First-principles data

Measurements on HfO2 (monoclinic, P21/c) find a smallest direct gap of 5.61 eV (powder, 300 K, diffuse reflectance). hafnium dioxide (space group C2/m) was studied in AM05, where its calculated smallest direct gap equals 5.174 eV. Experimentally, WSe2 (P63/mmc) has a smallest direct gap of 1.69 eV (0 K, reflectance of the A exciton). Within DFT-PBEsol, 2H-tungsten(IV) selenide (space group P63/mmc) is found to have a calculated smallest direct gap of 1.474 eV. Experiment gives Ga3AlN4 (alloy, P63mc) a band gap of 3.95 eV (film, 106 nm, 300 K, spectroscopic ellipsometry). Ga3AlN4 (space group P3m1) (-2.4% biaxial strain in the (10-10) plane) was studied in HSE06@PBE, where its calculated smallest direct gap equals 3.850 eV. Within DFT-PBEsol, carbon dioxide (space group R32) is found to have a calculated smallest direct gap of 6.030 eV. Experimentally, BaS (Fm-3m) has a smallest direct gap of 3.94 eV (NaCl type, single crystal, 2 K, direct gap at X point). Within GW (G0W0 from PBE), rock-salt barium sulphide is found to have a calculated smallest direct gap of 3.662 eV. strontium dicarbide (space group C2/c) (on the lattice of CaC2) was studied in hybrid DFT (HSE06), where its calculated smallest direct gap equals 3.112 eV. Cs2PbSnCl6 (space group P4/m) was studied in HSE06@PBE, where its calculated smallest direct gap equals 1.946 eV. When unstrained CuBr (F-43m) is measured, the band gap is 2.94 eV (298 K). Within DFT (LDA), γ-cuprous bromide (space group F-43m) (+3% biaxial strain in the (001) plane, other dimensions held) is found to have a calculated smallest direct gap of 0.252 eV. Within DFT-PBEsol, YLuO3 (space group I4/mcm) (remark: doubtful) is found to have a calculated smallest direct gap of 2.582 eV. Within PBE0@PBE, phenacite-type germanium(IV) nitride (started as P63) is found to have a calculated smallest direct gap of 4.051 eV. A free-standing 2D crystal of Ga2SeS (+1% uniaxial strain along a shortest lattice vector) was studied in hybrid DFT (HSE06), where its calculated smallest direct gap equals 2.954 eV. Y2Pt2O7 (space group Fd-3m) was studied in hybrid DFT (HSE06), where its calculated smallest direct gap equals 3.791 eV. Experimentally, unstrained Tl3AsSe3 (R3m) has a band gap of 1.3 eV. Within HSE06@PBE, thallium arsenic selenide (space group R3m) (+2% biaxial strain in the (10-10) plane, other dimensions held) is found to have a calculated smallest direct gap of 1.617 eV. Al2B3N3P2 (space group Cm) (at 5 GPa) was studied in LAK, where its calculated smallest direct gap equals 2.111 eV. Pb2BiTaO6 (space group R-3) was studied in LAK, where its calculated smallest direct gap equals 2.500 eV. zinc silicon nitride (space group P3m1) was studied in revPBE, where its calculated smallest direct gap equals 0.797 eV.